Simulation summary

Compound & Space group & System & Functional & Remark & Result & experiment \\
\hline
monoclinic Zr$_2$TiNiSi$_4$ & Pm, No. 6 & gallium on the silicon site (10-fold site), 25% Ga doping & DFT (PBEsol) & - & lattice constant a 5.113 Å; lattice constant b 3.753 Å; lattice constant c 6.770 Å; mean distance from the doped site to its 10 nearest neighbours 2.660 Å; change in volume per atom 2.160 % & - \\
hexagonal BiTeCl & P6$_3$mc, No. 186 & free-standing 2D crystal, 3 layers thick & DFT-LDA & - & calculated band gap 0.2 eV & bulk BiTeCl (polar hexagonal layered, P63mc): band gap = 0.7 eV (optical spectroscopy) \\
tetragonal NbNiAl$_2$ & I$\bar{4}$m2, No. 119 & mercury on the aluminum site (site 1 of 2), 1 of 18 replaced & DFT (PBE) & - & density of states within about 0.4 eV of the Fermi level 0.811 states/eV per atom & - \\
KCl & - & - & PBE+D3(BJ) & - & calculated smallest direct gap 5.303 eV & band gap = 8.5 eV (NaCl structure, approximate value) \\
rhombohedral Li$_2$MgMn$_3$O$_8$ & R$\bar{3}$m, No. 166 & - & r2SCAN+rVV10 & - & largest spin moment on one atom 2.572 μB & Li2MgMn3O8 (cation-ordered cubic spinel, P4332): ordered moment = 3 μB (powder, for Mn, 1.8 K, SQUID magnetisation isotherm up to 7 T) \\
tetragonal ordered InAs$_{0.8}$Sb$_{0.2}$ & I$\bar{4}$m2, No. 119 & (100) surface, 6.6 Å thick film & DFT-LDA & - & ionization energy 4.8 eV & - \\
wurtzite MgTe & P6$_3$mc, No. 186 & (10$\bar{1}$0) surface, 15.8 Å thick film & PBE+D3(BJ) & - & electron affinity 3.2 eV & - \\
orthorhombic TiNiSi$_2$ & Pmn2$_1$, No. 31 & (100) surface, 9.5 Å thick film & WC & - & density of states within about 0.2 eV of the Fermi level 0.480 states/eV per atom & - \\
monoclinic PtPd$_3$Ge$_2$Si$_2$ & Pm, No. 6 & - & PW91 & - & calculated band gap 0.0 eV & - \\
güggenite (MgCu$_2$O$_3$) & - & (010) surface, 9.5 Å thick film & revPBE+D3(BJ) & - & work function 5.3 eV & - \\
tetragonal WMoN & I$\bar{4}$m2, No. 119 & (100) surface, 4.2 Å thick film & DFT (PBE) & - & density of states within about 0.2 eV of the Fermi level 0.859 states/eV per atom & - \\
monoclinic ordered Sn$_{0.5}$Ge$_{0.5}$Sb$_2$Te$_4$ & C2/m, No. 12 & free-standing 2D crystal, 1L nanosheet & rev-vdW-DF2 & - & formation energy -0.1 eV/atom & - \\
tetragonal CdZn$_2$Te$_3$ & I$\bar{4}$m2, No. 119 & (100) surface, 8.8 Å thick film & DFT (PBE) & - & ionization energy 5.1 eV & - \\
triclinic Ga$_5$AlSb$_2$As$_4$ & P1, No. 1 & - & DFT (PBE) & - & volume 26 Å³/atom & - \\
monoclinic Sc$_2$AlN$_3$ & C2/m, No. 12 & - & DFT (PBE) & - & formation energy -1.6 eV/atom & - \\
monoclinic ordered W$_{0.5}$Mo$_{0.5}$S$_{1.75}$Se$_{0.25}$ & Pm, No. 6 & - & PBE0@PBE & - & calculated smallest direct gap 2.674 eV & - \\
orthorhombic PAsO$_4$ & Pnma, No. 62 & germanium on the phosphorus site, 1 of 8 replaced & r2SCAN+D3(BJ) & - & substitution energy 4.6 eV & - \\
rhombohedral Bi$_2$S$_3$ & R$\bar{3}$m, No. 166 & free-standing 2D crystal, 2 layers thick & HSE06@PBE & - & electron affinity 5.1 eV & - \\
hexagonal WSiC$_2$ & P6$_3$mc, No. 186 & aluminum on the silicon site, 1 of 8 replaced & r2SCAN meta-GGA & - & density of states within about 0.4 eV of the Fermi level 0.360 states/eV per atom & - \\
rhombohedral HfTa$_3$C$_4$ & R$\bar{3}$m, No. 166 & neutral hydrogen interstitial defect, +3% biaxial strain in the (111) plane, 32-atom supercell & DFT (PBE) & - & density of states within about 0.4 eV of the Fermi level 0.313 states/eV per atom & - \\
hexagonal CuAl & P$\bar{6}$m2, No. 187 & indium on the copper site, 1 of 18 replaced & SevenNet-0 (machine-learned potential) & - & substitution energy 1.0 eV & - \\
orthorhombic ordered Sn$_{0.5}$Ge$_{0.5}$ & Pmma, No. 51 & (001) surface, 18.8-Å-thick slab passivated with hydrogen & PBE+D3(BJ) & - & work function 4.6 eV & - \\
trigonal YLu$_2$F$_9$ & P$\bar{3}$m1, No. 164 & neutral vacancy on the fluorine sublattice (site 1 of 5), 36-atom supercell, referenced to the pure elements & SevenNet-0 (machine-learned potential) & - & formation energy 5.7 eV & - \\
cubic PdSe$_2$ & Pa$\bar{3}$, No. 205 & (100) surface, 6.2 Å thick film & DFT (PBEsol) & - & density of states within about 0.2 eV of the Fermi level 0.261 states/eV per atom & - \\
alpha-quartz GeO2 & P3121 & N substituting for O, 1 in 18 & DFT (PBE) & doubtful & largest spin moment on one atom 0.612 μB & - \\
Pb$_4$S$_3$O & - & free-standing 2D crystal & SCAN & doubtful: it includes the strain energy of another functional's geometry & formation energy -0.5 eV/atom & - \\
1T-HfSe2 & P-3m1 & - & WC & - & calculated band gap 0.2 eV & band gap = 1.13 eV (1T octahedral layered) \\
hexagonal ordered W$_{0.5}$Mo$_{0.5}$SSe & P$\bar{6}$m2, No. 187 & arsenic on the sulfur site, 1 of 8 replaced & r2SCAN+rVV10 & - & calculated widest gap near the Fermi level 0.751 eV; calculated gap between filled and empty levels 0.000 eV & W0.5Mo0.5SSe (alloy, P63/mmc): optical gap = 1.74 eV (nanostructure, UV-Vis absorbance) \\
monoclinic Li$_2$MnO$_2$F & Cc, No. 9 & - & DFT (PBEsol) & - & largest spin moment on one atom 3.151 μB & - \\
monoclinic GeSi$_2$N$_4$ & P2$_1$/m, No. 11 & (010) surface, 7.4 Å thick film & PBE+D3(BJ) & - & electron affinity 4.7 eV & - \\
orthorhombic SrRuO$_3$ & - & (100) surface, 8.2 Å thick film & DFT (PBEsol) & - & mean distance to the nearest neighbour 2.027 Å; distance between the film's outermost nuclei 7.543 Å; shortest distance between two atoms 1.845 Å & - \\
C54 TiSi$_2$ & - & (100) surface, 4.8 Å thick film & r2SCAN meta-GGA & - & calculated band gap 0.0 eV & bulk TiSi2 (Fddd): band gap = 0 eV (a metal, no gap) \\